platinum (Pt) by PBEsol → volume 15.0 Å3/atom [experiment: volume = 15.09 Å³/atom (diffraction)]
orthorhombic molybdenum tetraboride (MoB<sub>4</sub>) (space group Immm, No. 71) by PBEsol → volume 8.4 Å3/atom
trigonal ordered AlAs<sub>0.5</sub>P<sub>0.5</sub> (space group P3m1, No. 156), (2,2) superlattice by MACE-MPA-0 (machine-learned potential) → volume 22.1 Å3/atom
rhombohedral Li<sub>2</sub>TaNbO<sub>6</sub> (space group R3, No. 146) by PBE → volume 10.8 Å3/atom
triclinic Pt<sub>3</sub>PdSi<sub>2</sub>Ge<sub>2</sub> (space group P1, No. 1), (2,2) superlattice by PBEsol → volume 15.5 Å3/atom
orthorhombic ordered Hf<sub>0.5</sub>Ti<sub>0.5</sub>O<sub>2</sub> (space group Pmma, No. 51), (2,2) superlattice by PBE → volume 12.9 Å3/atom
monoclinic SnPbCSi (space group Pm, No. 6), (4,4) superlattice by r2SCAN → volume 22.7 Å3/atom
Pt6SbAs (space group I4mm), 1 + 1 superlattice by PET-OMat-S (machine-learned potential) → volume 16.8 Å3/atom
orthorhombic MnNiAs (space group Pmm2, No. 25) by PET-OMat-S (machine-learned potential) → volume 13.3 Å3/atom
hexagonal NiSn (space group P6<sub>3</sub>/mmc, No. 194) by r2SCAN → volume 17.0 Å3/atom [experiment: volume = 18.18 Å³/atom (diffraction)]
orthorhombic W<sub>2</sub>Re (space group Fmmm, No. 69) by MACE-MPA-0 (machine-learned potential) → volume 15.7 Å3/atom
WMoP2SbAs (space group Cm), 1 + 1 superlattice by PBEsol → volume 16.8 Å3/atom